Simulation summary

HSE06 predicts that NdMgNi₄H₇ [F4̄3m] (remark: 4f levels left out) has a computed direct band gap of 0.72 eV.
r2SCAN gives K2NbSi6O15 [P-1] a principal component of the electric field gradient at the potassium site of 1.39 ×10²¹ V/m², a K-site field-gradient asymmetry parameter of 0.34, a K quadrupolar coupling magnitude of 2.03 MHz, a highest ν_NQR(K) of 1.03 MHz, a principal component of the electric field gradient at the niobium site of 7.59 ×10²¹ V/m² and a Nb-site field-gradient asymmetry parameter of 0.41.
r²SCAN+rVV10 gives ZnSn₂Br₆ [C2/c] an E_hull of 52 meV atom⁻¹, a cohesive energy (E_coh) of 2.79 eV per atom, a mass per unit volume of 4.40 g cm⁻³ and a ΔHf (incl. SOC) of -0.832 eV per atom.
r2SCAN gives SrLaY₂Fe [P4/mmm] an average net Bader charge per Sr atom of 0.99 e, an average net Bader charge per La atom of 0.54 e, an average net Bader charge per Y atom of 0.59 e and an average net Bader charge per Fe atom of -2.72 e.
r2SCAN gives Sr₃WN₃ [Cmcm] an E_f of -0.94 eV per atom.
r2SCAN gives Ca₂GaRhO₅ [Cmc2₁] a B/G ratio of 2.00, a longitudinal wave velocity of 6.09 km s⁻¹, a vt of 3.34 km s⁻¹, an average speed of sound of 3.72 km s⁻¹, a ΘD of 488 K and a minimum lattice thermal conductivity κ_min of 1.4 W/mK.
r²SCAN+rVV10 predicts that CsBeUS4 [P21/m] has a ⟨V_Bader⟩(Cs) of 36.4 Å3, a ⟨V_Bader⟩(Be) of 1.9 Å3, a ⟨V_Bader⟩(U) of 18.2 Å3 and a ⟨V_Bader⟩(S) of 28.2 Å3.
r2SCAN gives the 99Ru Mössbauer spectrum of URuH₅ [Immm] a δ(Ru) relative to metallic Ru of -0.11 mm/s, a quadrupolar coupling constant at the Ru nucleus of 1.36 mm/s, a principal component of the electric field gradient at the ruthenium site of 17.5 ×10²¹ V/m² and a Ru-site field-gradient asymmetry parameter of 0.16.
r²SCAN+rVV10 predicts that CuSeO₃ [C2/m] has a shear elastic modulus of 18.2 GPa, a Young modulus of 46.7 GPa, a Poisson ratio (ν) of 0.28, a mass per unit volume of 4.60 g cm⁻³, a bulk modulus of elasticity of 28.9 GPa and an A^U of 3.1.
r2SCAN predicts that Hf₃NiPt₂Al₃ [P6̄2m] has an E_f of -0.97 eV per atom.
r²SCAN+rVV10 predicts that BiAlTe₃ [P2₁/m] has a ΔE(VB1–VB2) of 0.38 eV.
r2SCAN gives Mn₂GaC [R3̄m] a maximum spin moment within an atomic sphere of 2.35 μ_B. As measured, Mn2GaC (P63/mmc) has an ordered moment of 1.51 μB (film, 150 nm, for Mn, 300 K, neutron diffraction).
r2SCAN predicts that MgZrSb [P4/nmm] has a resistivity × MFP, worst axis of 411 ×10⁻¹⁶ Ω m².
r2SCAN gives Fe₃Al₂Ge₃ [P1̄] a number of 3d electrons per iron atom in filled states of 7.1, a centroid of the occupied Fe 3d PDOS (EF = 0) of -2.16 eV, a number of 3p electrons per aluminum atom in filled states of 2.1, a centroid of the occupied Al 3p PDOS (EF = 0) of -4.72 eV, a number of 4s electrons per germanium atom in filled states of 1.4 and a centroid of the occupied Ge 4s PDOS (EF = 0) of -9.26 eV.
r²SCAN+rVV10 predicts that Rb₂MgI₂Cl₂ [I4/mmm] has an electron band mass of 0.45 m_e.
r²SCAN+U predicts that BaDy₂CoO₅ [Pnma] has a number of 2p electrons per oxygen atom in filled states of 5.1 and a DOS-weighted average of E − E_VBM over occupied O 2p states of -2.44 eV.